Computed values

Within DFT-LDA, tetragonal Mo2Nb (I4/mmm, tetragonal) is found to have a formation energy per atom of -0.10 eV atom⁻¹.

Within r2SCAN meta-GGA, Al3N2P (P3m1) is found to have a formation energy per atom of -0.99 eV atom⁻¹.

TaVW2 (P4/mmm) was studied in GGA-PBEsol, where its formation energy per atom equals -0.04 eV atom⁻¹.

Within PBEsol+D3, tetragonal ZnCa2As2 (I4/mmm, tetragonal) is found to have a formation energy per atom of -0.75 eV atom⁻¹.

trigonal TiCuAg (P3m1, trigonal) was studied in GGA-PBEsol, where its formation energy per atom equals 0.10 eV atom⁻¹.

TiAgIn2 (P3m1) was studied in optB88-vdW, where its formation energy per atom equals 0.11 eV atom⁻¹.

Within GGA-PBE, rhombohedral VMoTiC2 (R3m, rhombohedral) is found to have a formation energy per atom of -0.52 eV atom⁻¹.

Within r2SCAN meta-GGA, Cu3Au-type SnPt3 (remark: doubtful: it includes the strain energy of another functional's geometry) is found to have a formation energy per atom of -0.40 eV atom⁻¹. Experiment gives it a formation enthalpy of -200 kJ/mol (give or take 0.022, at 298 K, by direct calorimetry).

trigonal VTaSi (P3m1, trigonal) was studied in GGA-PBEsol, where its formation energy per atom equals 0.04 eV atom⁻¹.

Within DFT-LDA, trigonal WZrN (P3m1, trigonal) is found to have a formation energy per atom of -1.06 eV atom⁻¹.

Within GGA-PBEsol, A15 V3Si (Pm-3n) is found to have a formation energy per atom of -0.52 eV atom⁻¹. Experimentally, it has a formation enthalpy of -150.62 kJ/mol (298 K).

Within WC, rhombohedral NaPCO (R3m, rhombohedral) (remark: doubtful: it includes the strain energy of another functional's geometry) is found to have a formation energy per atom of -0.46 eV atom⁻¹.

Within vdW-DF, tetragonal BiSr2 (I4/mmm, tetragonal) (remark: doubtful: it includes the strain energy of another functional's geometry) is found to have a formation energy per atom of -0.90 eV atom⁻¹.

Within r2SCAN meta-GGA, tetragonal ordered Hf0.75Ti0.25N (P4/mmm, tetragonal) (remark: doubtful: it includes the strain energy of another functional's geometry) is found to have a formation energy per atom of -1.97 eV atom⁻¹.

trigonal InAg2Au (P-3m1, trigonal) was studied in r2SCAN meta-GGA, where its formation energy per atom equals 0.01 eV atom⁻¹.

Within GGA-PBEsol, tetragonal Pb2SnLa (P4/mmm, tetragonal) is found to have a formation energy per atom of -0.54 eV atom⁻¹.

beta-brass (ZnCu) was studied in r2SCAN+SOC, where its formation energy per atom equals -0.10 eV atom⁻¹. Experiment gives ZnCu (Pm-3m) a formation enthalpy of -23.9 kJ/mol.

Ta3NbC4 (Pm-3m) was studied in GGA-PBE, where its formation energy per atom equals -0.66 eV atom⁻¹.

Within PET-OMat-S (machine-learned potential), tetragonal NbHfCN (I41md, tetragonal) is found to have a formation energy per atom of -1.12 eV atom⁻¹.

tetragonal AlCuTi2 (P4/mmm, tetragonal) was studied in PET-OMat-S (machine-learned potential), where its formation energy per atom equals -0.24 eV atom⁻¹.

tetragonal B2NAs (P-4m2, tetragonal) was studied in GGA-PBE, where its formation energy per atom equals 0.12 eV atom⁻¹.

Within GGA-PBEsol, trigonal B8PN7 (P3m1, trigonal) is found to have a formation energy per atom of -0.96 eV atom⁻¹.

Within SevenNet-l3i5 (machine-learned potential), trigonal CuSn2 (P-3m1, trigonal) (remark: doubtful: it relaxed to a cell whose proportions differ from the given one's by over 8%) is found to have a formation energy per atom of 0.13 eV atom⁻¹.

Within MACE-MPA-0 (machine-learned potential), trigonal NbHfN (P3m1, trigonal) is found to have a formation energy per atom of -1.12 eV atom⁻¹.

Hf2Au (I4/mmm) was studied in RPBE, where its formation energy per atom equals -0.44 eV atom⁻¹.

Within AM05, hexagonal RuTi2C (P63/mmc, hexagonal) (remark: doubtful: it includes the strain energy of another functional's geometry) is found to have a formation energy per atom of -0.60 eV atom⁻¹.

Pb2NH (R-3m) was studied in vdW-DF2, where its formation energy per atom equals 0.38 eV atom⁻¹.

Within PET-OMat-S (machine-learned potential), hexagonal SnAgAu2 (P-6m2, hexagonal) is found to have a formation energy per atom of -0.06 eV atom⁻¹.

Ag2InSn (P4/mmm) was studied in r2SCAN+rVV10+SOC, where its formation energy per atom equals 0.08 eV atom⁻¹.

tetragonal NbSiAs (P4/nmm, tetragonal) was studied in r2SCAN meta-GGA, where its formation energy per atom equals -0.65 eV atom⁻¹.

Within GGA-PBEsol, trigonal magnesium germanium nitride (P3m1, trigonal) is found to have a formation energy per atom of -0.49 eV atom⁻¹.

Within GGA-PBE, tetragonal InSc2N3 (I4/mmm, tetragonal) (remark: doubtful: it includes the strain energy of another functional's geometry) is found to have a formation energy per atom of -1.12 eV atom⁻¹.